DFT results

rVV10 predicts that PbZnBr2I2 in No. 12 has a mean atomic volume of 34.0 Å³ per atom.
r²SCAN+SOC predicts that HfNb5C3N3 in P3m1 has a mean atomic volume of 11.1 Å³ per atom.
PET-OMat-S (machine-learned potential) gives TaMo4W in Amm2 a mean atomic volume of 16.2 Å³ per atom.
HSE12s+SOC predicts that BaPdZn2 in R-3m (+3.6% biaxial strain in the (0001) plane) has a mean atomic volume of 26.2 Å³ per atom.
DFT-HSE06 predicts that W2Ru3Al3 in No. 187 has a mean atomic volume of 14.3 Å³ per atom.
PET-MAD-S 1.6 (machine-learned potential) gives Zr2AgIn in No. 25 a mean atomic volume of 20.8 Å³ per atom.
DFT-r2SCAN gives InO in I4/mmm (at 8 GPa) a mean atomic volume of 17.1 Å³ per atom.
rev-vdW-DF2 predicts that Pb3GeSi6 in R3m has a mean atomic volume of 27.0 Å³ per atom.
DFT-PBEsol predicts that Ba2Pd2SiGe5 in Amm2 has a mean atomic volume of 20.8 Å³ per atom.
DFT-PBEsol predicts that WNb5 in C2/m has a mean atomic volume of 17.1 Å³ per atom.
DFT-PBEsol gives Cu3Ge in No. 221 a mean atomic volume of 12.2 Å³ per atom.
r²SCAN+D3(BJ) predicts that epsilon-TaN in No. 189 has a mean atomic volume of 11.3 Å³ per atom. Experiment gives TaN (P-62m) a volume of 11.34 Å³/atom (diffraction).